Simulation summary

According to HSE06@PBE, orthorhombic distrontium silicide (space group Pnma) has a computed lowest direct bandgap of 0.861 eV.
At the DFT (PBEsol) level, barium manganite (space group P6₃mc) (-0.75% biaxial strain in the (0001) plane) shows a maximum local spin moment of 2.682 μB, a strain energy per atom of 1.255 meV/atom and an average of the two in-plane principal stresses (tension taken as positive) of -1.614 GPa. Experimentally, unstrained BaMnO3 (P63/mmc) has an ordered moment of 1.31 μB (for Mn, 1.7 K, neutron powder diffraction).
According to DFT (PBEsol), ordered In₀.₅Ga₀.₂₅Al₀.₂₅Sb (space group P4̄m2) (-1.2% biaxial strain in the (001) plane) has a V/N of 31.3 Å3/atom.
According to DFT (PBE), Zn₇S₄Se₃ (space group R3m) (R3m order with 29% unlike pairs) has a lattice parameter a of 3.939 Å, a c of 67.58 Å, a volumetric mass density of 4.514 g/cm^3 and a mean nearest-neighbour distance of 2.388 Å.